Mg₆Pt₈ZnCd (Cmmm) | r2SCAN | volume per atom 15.5 Å³/atom
GeH₄ (monogermane) (Cmcm) | r2SCAN+rVV10 | volume per atom 8.4 Å³/atom
ScIrCoGe (F4̄3m), external pressure of 15 GPa | PBEsol | volume per atom 13.1 Å³/atom
SrCdCu2As2 (P-3m1) | r2SCAN | volume per atom 19.8 Å³/atom
Fe₂Pt₃Pd₇ (C2/m) | MACE-MPA-0 (machine-learned potential) | volume per atom 15.1 Å³/atom
Cd5Ir6Al (Immm) | HISS | volume per atom 15.8 Å³/atom
Ba₄CaTe₅ (R3̄m), (0001)-plane biaxial strain: +1.5% | PET-OMat-S (machine-learned potential) | volume per atom 42.7 Å³/atom
SrBi2S4 (Cmcm) | PET-MAD-S 1.6 (machine-learned potential) | volume per atom 26.4 Å³/atom
Ba4Ga3Pb (Pmm2) | MACE-MPA-0 (machine-learned potential) | volume per atom 37.6 Å³/atom
CoNiAg₂ (P6̄m2) | EAM (force field) | volume per atom 14.4 Å³/atom
SrAg₄Ge₃ (P4/mmm) | HSE06 | volume per atom 20.9 Å³/atom
SiO2 (P6322) | SevenNet-l3i5 (machine-learned potential) | volume per atom 16.3 Å³/atom; vs experiment: SiO2 (P3221): volume = 12.56 Å³/atom (298 K, diffraction)
Sr₄TeSe₃ (I4/mmm) | HSE06 | volume per atom 32.6 Å³/atom
C₆H₁₀Cl₄N₄Pt (P1̄) | r2SCAN+D3(BJ) | volume per atom 12.3 Å³/atom; vs experiment: volume = 12.77 Å³/atom (293 K, diffraction)
ZnCdSn₄O₆ (Pm), external pressure of 5 GPa | r2SCAN | volume per atom 15.2 Å³/atom
CClN (Pmmn), external pressure of 3 GPa | LDA | volume per atom 15.0 Å³/atom; vs experiment: CClN (Pmmn) at ambient pressure: volume = 21.63 Å³/atom (diffraction)
Hf₂SnS₂Se₄ (P3m1), external pressure of 2 GPa | PET-OMat-S+D3(BJ) (machine-learned potential) | volume per atom 22.7 Å³/atom
CoGaAl2 (Cmcm) | r2SCAN+rVV10 | volume per atom 13.7 Å³/atom
Pb7SnSe8 (Fm-3m) | PET-MAD-S 1.6 (machine-learned potential) | volume per atom 29.3 Å³/atom
SrTiO₃ (strontium titanium trioxide) (R3c) | LDA | volume per atom 11.5 Å³/atom; vs experiment: SrTiO3 (Pm-3m): volume = 11.91 Å³/atom (diffraction)
C12H12Br4CuN2 (P-1), +1.6% biaxial strain in the (100) plane | HSE06+D3(BJ) | volume per atom 12.2 Å³/atom; vs experiment: unstrained C12H12Br4CuN2 (P-1): volume = 12.62 Å³/atom (120 K, diffraction)
BaCuPS4 (I-4), +4.5% biaxial strain in the (001) plane | PBEsol | volume per atom 25.4 Å³/atom
W2MoSe4Te2 (P3m1) | r2SCAN+D3(BJ) | volume per atom 22.7 Å³/atom
MgHgPb₂As₄ (I4̄), (001)-plane biaxial strain: +1% | r2SCAN | volume per atom 29.9 Å³/atom